{"formula": "tetragonal TaNbO5", "sg": "I4mm, #107", "xc": "HSE06@PBE", "calculated energy gap [eV]": 3.2}
{"formula": "triclinic Se5S", "sg": "P1, #1", "case": "[001] axis strained uniaxially by -1%", "xc": "rev-vdW-DF2", "calculated energy gap [eV]": 0.7}
{"formula": "TiO2-II", "sg": "Pbcn", "case": "+3% biaxial strain in the (010) plane, other dimensions held", "xc": "GFN1-xTB (tight binding)", "calculated energy gap [eV]": 2.0, "experiment": "TiO2 (Pbcn): optical gap 3.18 eV (nanostructure, roughly, taken as an indirect gap, at an unstated temperature, by EELS and diffuse reflectance, on a nanocrystalline powder)"}
{"formula": "InTe", "case": "ultrathin sheet", "xc": "HSE06@PBE", "calculated energy gap [eV]": 2.3}
{"formula": "monoclinic ordered Sn0.75Ge0.25O2", "sg": "C2/m, #12", "case": "-4.5% strain along the [100] axis, no transverse cell relaxation", "xc": "HSE06@PBE", "calculated energy gap [eV]": 2.8}
{"formula": "hexagonal AgAl", "sg": "P-6m2, #187", "case": "+1.6% (0001) biaxial strain", "xc": "GGA-PBEsol", "calculated energy gap [eV]": 0.0}
{"formula": "trigonal Ga3PAs2", "sg": "P3m1, #156", "xc": "GW (G₀W₀@PBE)", "calculated energy gap [eV]": 1.0}
{"formula": "high quartz (SiO2)", "xc": "GGA-PBEsol", "calculated energy gap [eV]": 5.5, "experiment": "SiO2 (α-quartz, P3121): band gap 8.9 eV"}
{"formula": "wurtzite MgTe", "sg": "P63mc", "case": "+1.6% uniaxial strain along [0001]", "xc": "GW (G₀W₀@PBEsol)", "calculated energy gap [eV]": 3.4, "experiment": "unstrained MgTe (β, wurtzite, P63mc): band gap 3.49 eV (direct)"}
{"formula": "Bi2S3", "case": "ultrathin sheet", "xc": "PBE0@PBE", "calculated energy gap [eV]": 2.3}
{"formula": "Cu2BiSbS4", "sg": "P21/m", "xc": "HSE", "calculated energy gap [eV]": 1.2}
{"formula": "orthorhombic HfZrN", "sg": "Cmmm, #65", "case": "at 8 GPa", "xc": "GGA-PBEsol", "calculated energy gap [eV]": 0.0}
{"formula": "cubic AgPt3", "sg": "Pm-3m, #221", "case": "lattice parameters set to AgAl3 values", "xc": "GGA-PBE", "calculated energy gap [eV]": 0.0}
{"formula": "cubic CaSi2", "sg": "P4_332, #212", "xc": "rVV10", "calculated energy gap [eV]": 0.0, "experiment": "CaSi2 (6-layer polytype, R-3m): band gap 0 eV (metallic, no gap)"}
{"formula": "Sn5Ge3O8", "sg": "Imm2", "case": "+1.5% biaxial strain in the (001) plane", "xc": "HSE06@PBE", "calculated energy gap [eV]": 1.0}
{"formula": "trigonal ordered In0.5Ga0.5N", "sg": "P3m1, #156", "xc": "GW (G₀W₀@PBE)", "calculated energy gap [eV]": 1.0, "experiment": "In0.5Ga0.5N (alloy, wurtzite, P63mc): band gap 1.75 eV (film, 295 K, optical absorption)"}
{"formula": "rhombohedral MgGeSi2O6", "sg": "R3, #146", "xc": "B3LYP", "calculated energy gap [eV]": 5.1}
{"formula": "hexagonal ZrRu3B2", "sg": "P6/mmm, #191", "xc": "GGA-PBE", "calculated energy gap [eV]": 0.0}
{"formula": "tetragonal K2VNbO6", "sg": "P4/mmm, #123", "case": "lattice parameters set to K2TaNbO6 values", "xc": "GGA-PBEsol", "remark": "doubtful: the gap is so narrow that the bands may be crossed or inverted", "calculated energy gap [eV]": 0.0}
{"formula": "BaSrZrSnO6", "sg": "P42/mmc", "xc": "GGA-PBE", "calculated energy gap [eV]": 3.4}
{"formula": "trigonal MgZn2O3", "sg": "P3m1, #156", "case": "P3m1 site ordering, fraction of unlike pairs = 17%", "xc": "GGA-PBE", "calculated energy gap [eV]": 1.2, "experiment": "MgZn2O3 (alloy, P63mc): band gap 3.99 eV (film, optical transmission)"}
{"formula": "trigonal Pb2ZnS3", "sg": "P-3m1, #164", "xc": "HSE", "calculated energy gap [eV]": 0.5}
{"formula": "tetragonal BaTiO3", "sg": "P4mm, #99", "xc": "GW (G₀W₀@PBE)", "calculated energy gap [eV]": 3.4, "experiment": "band gap 3.3 eV (tetragonal)"}
{"formula": "hexagonal V3As2Se3", "sg": "P-62m, #189", "case": "+3% shear, axes [0001] and [1-100]", "xc": "DFT-LDA", "remark": "not the ground state", "calculated energy gap [eV]": 0.0}